compound; space group; case; theory; remark; result; measured
Cu; Fm-3m; (111) surface, 16.8 Å film; r2SCAN; -; density of electronic states g(E) within roughly 0.2 eV on either side of the Fermi level 0.304 states/eV per atom; -
PdNi; R3̄m, #166; (112̄0)-oriented surface, slab thickness = 8.1 Å; EAM (force field); -; specific surface energy 1.8 J m-2; -
InAlO₃; Cm, #8; neutral indium vacancy (V_In) (4-fold site), 30 atoms/cell; r2SCAN; doubtful; maximum atom-resolved spin moment 0.728 μB; -
LiCo₂; P6₃/mmc, #194; -; PBEsol; -; "density of electronic states g(E) within roughly 0.4 eV on either side of the Fermi level 0.992 states/eV per atom; degree of spin polarisation around EF -55.91 %; isotropic shear modulus μ (Hill approximation) 57.19 GPa; E_VRH 147.5 GPa; C11 206.4 GPa; C12 75.97 GPa"; -
CaMg₂Bi₂; P3̄m1, #164; (112̄0)-oriented surface, slab thickness = 4.8 Å; HSE06; -; calculated smallest direct gap 1.707 eV; -
C; -; sheet; r2SCAN; -; vacuum work function 4.3 eV; -
silicon(IV) oxide (SiO₂); C222₁, #20; (110)-oriented surface, slab thickness = 12.9 Å; LDA; -; ionization potential (IP) 7.1 eV; SiO2 (amorphous): ionisation energy = 9.4 eV
LiBaGaP₂; I4̄m2, #119; (100)-oriented surface, slab thickness = 7.9 Å; PBEsol; -; electron affinity (EA) 3.7 eV; -
VAlO3; R3c; -; PBE; doubtful; "density of electronic states g(E) within roughly 0.4 eV on either side of the Fermi level 0.550 states/eV per atom; degree of spin polarisation around EF 100 %"; -
ordered Zr₀.₇₅Hf₀.₂₅Se₂; -; bromine atom occupying a selenium lattice site (Br_Se) (site 2 of 6) in a sheet, 1 out of 24; PBEsol; doubtful; vacuum work function 5.0 eV; -
Ga₂AlP₂As; P3m1, #156; -; PET-OMat-S (machine-learned potential); -; "C44 40.23 GPa; Poisson's ratio νH in the Hill approximation 0.239; Vickers hardness (empirical model) 6.836 GPa"; -
HgZnS2; P3m1; (11-20) surface, 3.9 Å film; PBEsol; -; electron affinity (EA) 3.9 eV; -
ordered Sc₀.₆Al₀.₄N; C2/m, #12; strontium atom occupying a scandium lattice site (Sr_Sc) (site 2 of 2), 1 out of 9; PBEsol; -; energy of substitution 5.7 eV; -
CuPt-ordered InP₀.₅As₀.₅; -; (112̄0)-oriented surface, slab thickness = 10.6 Å; r2SCAN; -; ionization potential (IP) 5.2 eV; -
ordered Ge₀.₅Si₀.₅O₂; C2, #5; -; RPBE; doubtful: it includes the strain energy of another functional's geometry; enthalpy of formation -2.0 eV per atom; -
ordered Ge₀.₆₂₅Si₀.₃₇₅; P3m1, #156; neutral germanium vacancy (V_Ge) (site 5 of 5), supercell of 32 atoms, under silicon-rich conditions; PBEsol; -; formation enthalpy 3.0 eV; -
ordered Cd₀.₅Zn₀.₅Se; R3m, #160; (112̄0)-oriented surface, slab thickness = 4.1 Å; LDA; -; specific surface energy 0.4 J m-2; -
Mg3CdO4; P-43m; -; MACE-MPA-0+D3(BJ) (machine-learned potential); -; "isotropic shear modulus μ (Hill approximation) 36.85 GPa; E_VRH 99.14 GPa; ω_max(Γ) of the simulation cell 519.5 1/cm; energy of mixing ΔE_mix (reference states: CdO and MgO, both in space group F4̄3m) 11.75 meV/atom; Poisson's ratio νH in the Hill approximation 0.345; vL (polycrystal) 6.241 km s⁻¹"; -
NbMoS2Se2; P-6m2; Cl substituting for S, 1 in 8; GFN1-xTB (tight binding); -; density of electronic states g(E) within roughly 0.4 eV on either side of the Fermi level 0.458 states/eV per atom; -
aluminium (Al); -; (001)-oriented surface, slab thickness = 22.1 Å; LDA; -; vacuum work function 4.4 eV; work function = 4.41 eV (fcc, (001) face)
Y2Ni8GaAl; Cmmm; neutral Al-on-Y antisite, 36-atom cell, from the pure elements; PBEsol; -; formation enthalpy 1.7 eV; -
NdNi₂Si₂; I4/mmm, #139; (100)-oriented surface, slab thickness = 4.0 Å; PBEsol; -; specific surface energy 1.7 J m-2; -
Ni₃Bi₄; C2/m, #12; (001)-oriented surface, slab thickness = 5.4 Å; r2SCAN+rVV10; -; calculated Eg 0.0 eV; -
ordered Sn₀.₅Ge₀.₅O₂; Pmmm, #47; -; r2SCAN; -; calculated Eg 1.5 eV; -
PtAs; P6₃/mmc, #194; (112̄0)-oriented surface, slab thickness = 3.9 Å; PBEsol; -; vacuum work function 4.4 eV; -
nickel (Ni); -; (101̄0)-cut slab, thickness ~9 Å, Cu replacing the outermost Ni atoms; revPBE; -; net spin moment 0.5 Bohr magnetons per atom; -
SnPt₂S₃Se₃; Cm, #8; ultrathin sheet, 1 monolayer; SCAN; doubtful; ionization potential (IP) 5.8 eV; -
TiVO₄; Cmmm, #65; neutral antisite vanadium on the titanium sublattice, 24 atoms/cell; r2SCAN; -; "density of electronic states g(E) within roughly 0.4 eV on either side of the Fermi level 0.392 states/eV per atom; degree of spin polarisation around EF 99.35 %; total magnetic moment per cell 5 μB; maximum atom-resolved spin moment 0.852 μB"; -
Al3As2Sb; P3m1; (11-20) surface, 8.3 Å film; PBE; doubtful: it includes the strain energy of another functional's geometry; specific surface energy 0.6 J m-2; -
zinc-blende GaP; F-43m; -; r2SCAN; -; cell volume per atom 20 Å³ per atom; volume = 20.24 Å³/atom (diffraction)
Al2InGaN4; Cm; -; PBE; -; "average nearest-neighbor distance around In (CN = 4) 2.122 Å; average nearest-neighbor distance around Al (CN = 4) 1.932 Å"; -
ordered AgCl₀.₅Br₀.₅; R3̄m, #166; neutral bromine vacancy (V_Br), -1.5% biaxial strain in the (0001) plane (cubic {111}), 28-atom supercell; PBE; -; "calculated width of the largest electronic gap close to EF 0.512 eV; calculated E_gap (HOMO-LUMO) 0.000 eV"; -